Compound & Space group & lab value & Theory & Volume [Å³ per atom] \\
\hline
orthorhombic Ge3Ho3Pd2 & Cmcm & - & r2SCAN & 20.0 \\
orthorhombic BiLa3Ni & Pnma & - & r2SCAN & 31.1 \\
hexagonal AgAl7In8O24 & P-6m2 & - & r2SCANh & 11.0 \\
Mg2Be17 & R-3m & - & r2SCAN & 9.3 \\
cubic Al7Cu24Sb & Pm-3m & - & r2SCAN & 12.3 \\
monoclinic Ni3O8V2 & P2_1/c & Ni3O8V2 (Cmce): volume 10.65 Å³/atom (diffraction) & HSE06 & 11.4 \\
NaO2 & Cmcm & NaO2 (Pnnm): volume 13.53 Å³/atom (diffraction) & r2SCAN & 11.8 \\
tetragonal BaO5PdY2 & P4/mbm & volume 13.78 Å³/atom (diffraction) & r2SCAN+rVV10 & 13.7 \\
orthorhombic NiO3Sn & Pna2_1 & - & HSE06 & 10.6 \\
Mn2InSbO6 & R3 & - & r2SCAN+U & 11.9 \\
monoclinic Al12Ba6O25 & C2 & - & r2SCAN & 14.8 \\
Y2ScS4 & I4/mmm & - & r2SCAN & 22.7 \\
hexagonal GaN3Y4 & P6_3/mmc & - & r2SCAN & 17.2 \\
rhombohedral Al5Ga2Pd6 & R-3m & - & r2SCAN & 14.9 \\
rhombohedral Co5Ga2La2 & R-3m & - & r2SCAN & 16.1 \\
rhombohedral Ba4La2Nb2O18Ti3 & R-3m & - & HSE06 & 13.2 \\
monoclinic Li2N3SiY & C2/m & - & r2SCAN & 11.7 \\
CuSbS & Pnma & - & r2SCAN & 22.5 \\
triclinic GaGdIn6Se20 & P1 & - & r2SCAN+rVV10 & 28.2 \\
Y5Ru2Rh2 & I4/mmm & - & r2SCAN+rVV10 & 21.3 \\
tetragonal CoCu4In3Te8 & P-4 & - & revTPSS & 28.6 \\
hexagonal Hf5Hg3N3 & P6_3mc & - & r2SCAN & 16.0 \\
Sc2Zr2Tl4C3 & P-3m1 & - & r2SCAN & 19.5 \\
rhombohedral Ca2GeSnTe4 & R-3m & - & r2SCAN & 31.4 \\